DFT-r2SCAN run on AlGaCu2Se4 (I-4) finished: r.m.s. amplitude of thermal vibration of Cu along the c-axis at T = 298 K = 0.127 Å, rms displacement of Cu perpendicular to c at 298 K = 0.127 Å, r.m.s. amplitude of thermal vibration of Ga along the c-axis at T = 298 K = 0.096 Å, rms displacement of Ga perpendicular to c at 298 K = 0.098 Å, r.m.s. amplitude of thermal vibration of Al along the c-axis at T = 298 K = 0.094 Å, rms displacement of Al perpendicular to c at 298 K = 0.097 Å
r²SCAN+U run on MnRb2O3 (Cmcm) finished: phonon contribution to the Helmholtz free energy (T = 50 K) = 50 meV atom⁻¹, phonon contribution to the Helmholtz free energy (T = 100 K) = 46 meV atom⁻¹, phonon contribution to the Helmholtz free energy (T = 200 K) = 30 meV atom⁻¹, phonon contribution to the Helmholtz free energy (T = 298 K) = 5 meV atom⁻¹, phonon contribution to the Helmholtz free energy (T = 600 K) = -112 meV atom⁻¹, phonon contribution to the Helmholtz free energy (T = 1000 K) = -323 meV atom⁻¹
r²SCAN+U run on Mn2NiO6 (P-31m) finished: r.m.s. amplitude of thermal vibration of Ni along the c-axis at T = 298 K = 0.067 Å, rms displacement of Ni perpendicular to c at 298 K = 0.061 Å, r.m.s. amplitude of thermal vibration of Mn along the c-axis at T = 298 K = 0.064 Å, rms displacement of Mn perpendicular to c at 298 K = 0.060 Å, r.m.s. amplitude of thermal vibration of O along the c-axis at T = 298 K = 0.082 Å, rms displacement of O perpendicular to c at 298 K = 0.071 Å
r²SCAN+rVV10 run on MoO2Cl2·H2O (Pmn2_1) finished: average on-site force constant of Mo = 704 N/m, average on-site force constant of O = 404 N/m, average on-site force constant of H = 282 N/m, average on-site force constant of Cl = 94 N/m
DFT-HSE06 run on InTe (R3m) finished: high-frequency dielectric constant = 8.24, refractive index n = 2.87, optical anisotropy Δn = 0.154, electronic zero-frequency reflectivity R(0) = 0.234, clamped-ion polarisability = 12.1 Å³ per formula unit
DFT-r2SCAN run on AlLiNa2F6 (P2_1/c) finished: rms vibrational amplitude of sodium along a single axis at T = 298 K = 0.122 Å, rms vibrational amplitude of lithium along a single axis at T = 298 K = 0.120 Å, rms vibrational amplitude of aluminum along a single axis at T = 298 K = 0.079 Å, rms vibrational amplitude of fluorine along a single axis at T = 298 K = 0.107 Å
DFT-r2SCAN run on PdHo2BaO5 (P4/mbm), 300 K finished: lattice thermal conductivity = 3.2 W/mK, lattice thermal conductivity without isotope scattering = 3.2 W/mK, κ_L at 100 nm grain size = 2.6 W/mK, thermal diffusivity α (lattice only) = 1.2 mm²/s, C_V per unit volume = 2.53 MJ/(m³ K), heat-capacity-weighted anharmonic phonon linewidth as a percentage of frequency = 3.2
r²SCAN+U+rVV10 run on CdCl2-type NiI2, 300 K finished: median v_g (heat carriers, highest-κ direction) = 1.5 km/s, median phonon scattering time for heat-carrying modes in the direction of best heat conduction = 11 ps
DFT-r2SCAN run on cubic WSnO4 finished: energy above the ground-state hull = 28 meV atom⁻¹, E_coh per atom = 5.76 eV per atom, ρ_calc = 6.10 g/cm³, E_form (SOC) = -1.983 eV per atom; vs measured: WSnO4 (phase not stated): formation enthalpy -1163 kJ/mol (298 K)
r²SCAN+U run on FeCaO2Cl (C2/m) finished: cell volume per atom = 16.3 Å³/atom; vs measured: volume 16.21 Å³/atom (diffraction)
DFT-r2SCAN run on BaCu4TiO17P4 (P42_12) finished: average on-site force constant of Ba = 79 N/m, average on-site force constant of Cu = 229 N/m, average on-site force constant of Ti = 491 N/m, average on-site force constant of P = 968 N/m, average on-site force constant of O = 339 N/m
DFT-r2SCAN run on Al4Sr3O9 (P-1) finished: phonon contribution to the Helmholtz free energy (T = 50 K) = 75 meV atom⁻¹, phonon contribution to the Helmholtz free energy (T = 100 K) = 73 meV atom⁻¹, phonon contribution to the Helmholtz free energy (T = 200 K) = 64 meV atom⁻¹, phonon contribution to the Helmholtz free energy (T = 298 K) = 49 meV atom⁻¹, phonon contribution to the Helmholtz free energy (T = 600 K) = -34 meV atom⁻¹, phonon contribution to the Helmholtz free energy (T = 1000 K) = -197 meV atom⁻¹
r²SCAN+rVV10 run on BaGa2Se4 (I422), at 300 K finished: phononic part of the thermal conductivity for heat flow along the crystallographic a axis = 1.5 W/mK, b-axis lattice thermal conductivity = 1.5 W/mK, lattice thermal conductivity along the c axis = 5.3 W/mK
r²SCAN+U run on V2O3F (Amm2), 600 K finished: frequency at which the normalised accumulated lattice thermal conductivity for 100 nm crystallites reaches 50% = 150 cm⁻¹, frequency at which the normalised accumulated lattice thermal conductivity for 100 nm crystallites reaches 90% = 348 cm⁻¹
r²SCAN with spin–orbit coupling run on Al5W (P6_322), electron transport (remark: The undoped crystal's own electrons and holes change the coefficient by 10 μV/K or more up to 10²¹ per cm³ at 300 K, up to 10²¹ at 600 K and up to 10²¹ at 900 K, and the second set's often at heavier doping and lower temperature too. Those values hang on the overlap, and on giving electrons and holes the same relaxation time. HSE06 gives these bands no gap) finished: Seebeck coefficient α for a doping density of 1e+18/cm³ at room temperature = -1 μV K⁻¹, Seebeck coefficient α for a doping density of 1e+19/cm³ at room temperature = -1 μV K⁻¹, Seebeck coefficient α for a doping density of 1e+20/cm³ at room temperature = -1 μV K⁻¹, Seebeck coefficient α for a doping density of 1e+21/cm³ at room temperature = -1 μV K⁻¹
DFT-r2SCAN run on CaPdTeO6 (P-31c), at 600 K finished: κ_L along a in a single 100 nm grain = 6.3 W/mK, κ_L along b in a single 100 nm grain = 6.3 W/mK, intragranular κ_lat along the c axis (grain size 100 nm) = 2.0 W/mK